Calculated properties

At the PBEsol level, Sr2PtH4 (space group I4/mmm) shows a bulk modulus of 48 GPa.
According to HSE06, L12 Ni3Fe (space group Pm-3m) has a volume of 11.3 Å³ per atom. In experiments on it, the volume is 11.14 Å³/atom (diffraction).
At the HISS level, β′-molybdic oxide (remark: doubtful) shows a calculated smallest direct gap of 3.328 eV. As measured, MoO3 (orthorhombic alpha-MoO3, Pnma) has a smallest direct gap of 3.2 eV (nanostructure, diffuse reflectance spectroscopy).
At the v2-sregTM level, Cu2CdSnS2Te2 (space group Fmm2) (at 1 GPa) shows a density of states within about 0.2 eV of the Fermi level of 0.041 states/eV per atom.